Simulation summary

GdCuO₃ in R-3c, No. 167 by r²SCAN+U => magnetisation 0.00 T, lead of parallel spins over the best other order -114 meV per magnetic atom
Zr₂TaFe₆ in P-3m1, No. 164 by r2SCAN => magnetisation 1.02 T, size of the spin polarisation at Fermi level 19 %, lead of parallel spins over the best other order 72 meV per magnetic atom
Ni₂Rh₂O₅ in P1, No. 1 by r²SCAN+U => magnetisation 0.09 T, lead of parallel spins over the best other order -76 meV per magnetic atom
In₂IrO₅ in Cc, No. 9 by r2SCAN (remark: the magnetic order is undecided) => magnetisation 0.04 T, size of the spin polarisation at Fermi level 5 %, lead of parallel spins over the best other order 3 meV per magnetic atom
MnVO₃ in P-1, No. 2 by r²SCAN+U => magnetisation 0.00 T, lead of parallel spins over the best other order -9 meV per magnetic atom
BaNi₂TiO₆ in Cm, No. 8 by r²SCAN+U (remark: the magnetic order is undecided) => magnetisation 0.00 T, lead of parallel spins over the best other order -47 meV per magnetic atom
La₂PdIrO₆ in P2₁/m, No. 11 by r2SCAN => magnetisation 0.00 T, lead of parallel spins over the best other order -56.8 meV per magnetic atom
Fe2MnAl in I4/mmm by r2SCAN => magnetisation 0.00 T, size of the spin polarisation at Fermi level 0.00 % [measured: Fe2MnAl (Fm-3m): saturation moment per atom 0.3425 μB (2 K, spontaneous magnetization)]